We ran DFT-PBE on hexagonal TmDyFe8C2 [P6/mmm] and found that its mean atomic volume is 12.4 Å3/atom.
When trigonal W4Se7Te [P3m1] is calculated with PET-MAD-S 1.6+D3(BJ) (machine-learned potential), the mean atomic volume is 21.3 Å3/atom.
We ran rVV10 on hexagonal CdSnSe2 [P-6m2] (at 3 GPa) and found that its mean atomic volume is 31.0 Å3/atom.
When trigonal CdZn3Se4 [P3m1] is calculated with DFT-PBE, the mean atomic volume is 25.0 Å3/atom.
We ran DFT-PBEsol on cubic NiPd [Pm-3m] (at 1.5 GPa) and found that its mean atomic volume is 12.5 Å3/atom.
When arsenopyrite-type RuSbS (+1.5% uniaxial strain along [010]) is calculated with PET-MAD-S 1.6 (machine-learned potential), the mean atomic volume is 18.7 Å3/atom.
We ran DFT-r2SCAN on TiTa5Al6 [P2/m] (at 12 GPa) and found that its mean atomic volume is 15.4 Å3/atom.
We ran PET-MAD-S 1.6 (machine-learned potential) on trigonal InScN2 [P3m1] (P3m1 order with 12% unlike pairs) and found that its mean atomic volume is 14.6 Å3/atom.
When ZrTiS4 [P21/m] is calculated with DFT (LDA), the mean atomic volume is 17.8 Å3/atom.
When trigonal Ge3SiC2 [P3m1] is calculated with rVV10, the mean atomic volume is 16.1 Å3/atom.
We ran PET-MAD-S 1.6 (machine-learned potential) on alpha-Ti3AlC2 (+3% uniaxial strain along [11-20]) and found that its mean atomic volume is 13.0 Å3/atom.
As measured, LiIrGa2 (Fm-3m) has a volume of 13.53 Å³/atom (diffraction). We ran DFT-PBEsol on LiIrGa2 [Fm-3m] and found that its mean atomic volume is 13.7 Å3/atom.
Experiment gives unstrained InAs (F-43m) a volume of 27.79 Å³/atom (diffraction). When wurtzite InAs [P63mc] (+0.5% biaxial strain in the (0001) plane) is calculated with GFN1-xTB (tight binding), the mean atomic volume is 28.3 Å3/atom.
When orthorhombic Mg2CdWSe6 [Imm2] is calculated with DFT-PBEsol, the mean atomic volume is 29.8 Å3/atom.
When trigonal SnPb3 [P3m1] is calculated with PET-OMat-S (machine-learned potential), the mean atomic volume is 41.9 Å3/atom.
We ran PET-MAD-S 1.6 (machine-learned potential) on orthorhombic BaPbZr2O6 [Pmm2] and found that its mean atomic volume is 14.8 Å3/atom.
We ran PET-OMat-S (machine-learned potential) on hexagonal WMoRu6 [P-6m2] (-2% biaxial strain in the (0001) plane) and found that its mean atomic volume is 13.9 Å3/atom.
In the lab, LiCuO (I4/mmm) shows a volume of 11.50 Å³/atom (diffraction). We ran SevenNet-l3i5 (machine-learned potential) on orthorhombic LiCuO [Cmcm] and found that its mean atomic volume is 13.1 Å3/atom.
Measurements on Zr (Im-3m) at ambient pressure find a volume of 23.72 Å³/atom (diffraction). When bcc Zr (at 1 GPa) is calculated with EAM (force field), the mean atomic volume is 22.6 Å3/atom.
We ran DFT-r2SCAN on B6Sb [R-3m] and found that its mean atomic volume is 10.4 Å3/atom.
When rhombohedral Cd2SeTe [R3m] (-2.4% biaxial strain in the (0001) plane) is calculated with bond-order (force field), the mean atomic volume is 29.8 Å3/atom.
We ran MACE-MPA-0+D3(BJ) (machine-learned potential) on tetragonal InGaAl2N4 [P-42m] (at 7.5 GPa) and found that its mean atomic volume is 11.4 Å3/atom.
We ran DFT-PBE on monoclinic Ho2Mn4Tl5 [P21/m] and found that its mean atomic volume is 22.5 Å3/atom.
When cubic Na2TlScBr6 [Fm-3m] (at 8 GPa) is calculated with CHGNet 0.3.0 (machine-learned potential), the mean atomic volume is 29.1 Å3/atom.
When orthorhombic TaSbO5 [Amm2] is calculated with SevenNet-l3i5 (machine-learned potential), the mean atomic volume is 14.1 Å3/atom.
When tetragonal La2Cu2Ag [P4/mbm] is calculated with DFT-PBE, the mean atomic volume is 23.7 Å3/atom.
When CdZn4SSe4 [R3m] (-0.75% uniaxial strain along [0001]) is calculated with Stillinger-Weber (force field), the mean atomic volume is 23.0 Å3/atom.
We ran DFT-PBE on hexagonal Mn6IrPd [P-6m2] (+1.6% uniaxial strain along [0001]) and found that its mean atomic volume is 11.9 Å3/atom.
In the lab, unstrained In6Se7 (P21) shows a volume of 25.55 Å³/atom (diffraction). We ran PET-MAD-S 1.6 (machine-learned potential) on monoclinic In6Se7 [P21/m] (-2.25% biaxial strain in the (100) plane) and found that its mean atomic volume is 25.6 Å3/atom.
We ran MACE-MPA-0 (machine-learned potential) on rhombohedral HfZr4O10 [R-3m] and found that its mean atomic volume is 11.3 Å3/atom.
When monoclinic SnSi5C6 [Cm] (+1.5% uniaxial strain along [001]) is calculated with DFT-PBE, the mean atomic volume is 11.5 Å3/atom.
When TaWS2Se2 [P3m1] (-3% biaxial strain in the (0001) plane) is calculated with PBE+D3(BJ), the mean atomic volume is 18.3 Å3/atom.